At the LDA level, TaWMo<sub>2</sub>Se<sub>8</sub> (Pmm2) (shear strain of +2.25% between the [100] and [001] directions) shows a strain energy of 2.311 meV/atom and a τ of 1.645 GPa.
According to PBE+D3(BJ), Zn<sub>2</sub>Au<sub>2</sub>O<sub>5</sub> (P-3m1) has a density of states within about 0.2 eV of the Fermi energy of 0.780 states/eV per atom.
According to PBEsol, InAuO (Cmme) (under 6 GPa pressure) has a cell volume per atom of 17.5 Å³/atom.
At the optB88-vdW level, trigonal Se (remark: without LO-TO splitting) shows a top zone-centre optical mode of 197 1/cm. Experiment gives it a highest zone-centre phonon of 236 cm⁻¹ (chain-structured selenium, powder, Raman spectroscopy).
At the CHGNet 0.3.0 (machine-learned potential) level, a sheet of Bi2Se2Te (-1.6% biaxial strain in its plane) shows a softest optical mode frequency at q = 0 (negative if unstable) of 11.13 1/cm.
According to mBJ, alpha-quartz SiO<sub>2</sub> (P3<sub>2</sub>21) (+2% isotropic strain within the (0001) plane) has a calculated E<sub>g</sub>^dir of 8.576 eV. As measured, unstrained SiO2 (P42/mnm) has an optical gap of 8.75 eV (single crystal, 290 K, optical absorption threshold).
According to PBE+D3(BJ), WReS<sub>3</sub>Se (P3m1) has an E<sub>f</sub> of -0.59 eV atom⁻¹.
According to PBE, Ba<sub>2</sub>MnNiO<sub>6</sub> (P4/mmm) (uniaxial strain ∥ [110]: -1%) has a net spin moment of 0.41 μB/atom.
At the r²SCAN level, Ge7Si5 (P3m1) (+3% biaxial strain in the (10-10) plane, other dimensions held) shows a strain energy of 23.30 meV/atom and a direction-averaged in-plane stress σ<sub>ip</sub> (positive for tension) of 5.635 GPa.
At the PBE level, Cd<sub>3</sub>Zn<sub>3</sub>S<sub>5</sub>Se (Pmm2) (remark: doubtful: it includes the strain energy of another functional's geometry) shows an E<sub>f</sub> of -0.44 eV atom⁻¹.
According to r²SCAN, Ru<sub>5</sub>Ni<sub>3</sub>Ge<sub>4</sub> (Pmm2) (constrained to the Co<sub>5</sub>Ni<sub>3</sub>Ge<sub>4</sub> lattice) has a density of states within about 0.4 eV of the Fermi energy of 0.746 states/eV per atom.
At the PBE level, FePtAs (P-62m) (-3.6% isotropic strain within the (0001) plane) shows a strain along the (0001) plane normal of 7.901 %.
At the PET-OMat-S (machine-learned potential) level, AuCu<sub>3</sub>Sn<sub>4</sub> (C2/m) shows an E<sub>f</sub> of -0.07 eV atom⁻¹.
According to HSE06@PBE, alpha-Si<sub>3</sub>N<sub>4</sub> has a calculated E<sub>g</sub> of 6.10 eV. Measurements on it find an optical gap of 5.6 eV (powder, diffuse reflectance edge).
At the SevenNet-l3i5 (machine-learned potential) level, TaWC<sub>2</sub> (P4/mmm) (+2.4% isotropic strain within the (001) plane) shows a cell volume per atom of 11.3 Å³/atom.
According to PBEsol, Ta6O13 (C2/m) (+1.6% biaxial strain in the (001) plane) has a cell volume per atom of 13.5 Å³/atom.
At the HSE06 level, In<sub>4</sub>ScAlN<sub>6</sub> (P3m1) shows a calculated E<sub>g</sub>^dir of 1.720 eV.
At the RPBE level, Sr<sub>4</sub>CuCoN<sub>4</sub> (C2/m) (-0.5% isotropic strain within the (001) plane) shows a cell volume per atom of 19.1 Å³/atom.
At the PBEsol level, InGaAsSb (Pmm2) shows a largest In–ligand distance in the first coordination shell of 2.775 Å.
At the PBE level, Cd<sub>2</sub>ZnSe<sub>3</sub> (I-4m2) (-1% isotropic strain within the (001) plane) shows an electron band mass of 0.06 m_e.
At the rev-vdW-DF2 level, FeTe (Cmme) (+1.2% isotropic strain within the (001) plane) shows a cell parameter a of 5.247 Å, a cell length b of 5.428 Å, a lattice parameter c of 6.223 Å, a density of 6.875 g/cm³, an average nearest-neighbor distance of 2.535 Å and a shortest bond length from Te to its first coordination sphere of 2.535 Å. Experiment gives unstrained FeTe (tetragonal, P4/nmm) a density of 6.8 g/cm³ (298 K).
According to PBE, NiFe (Pm-3m) has a cell volume per atom of 11.6 Å³/atom. Experiment gives NiFe (P4/mmm) a volume of 11.49 Å³/atom (diffraction).
According to PBEsol, Ru<sub>3</sub>Ga<sub>4</sub> (C2/m) (+1% (100) biaxial strain, out-of-plane dimension fixed) has a density of states within about 0.2 eV of the Fermi energy of 0.767 states/eV per atom, a strain energy of 3.088 meV/atom and a direction-averaged in-plane stress σ<sub>ip</sub> (positive for tension) of 2.871 GPa.
At the SCAN level, Nb<sub>4</sub>CN<sub>3</sub> (Cm) (remark: doubtful: it includes the strain energy of another functional's geometry) shows an energy per atom referenced to the Cmm2 atomic arrangement of -1.591 meV/atom.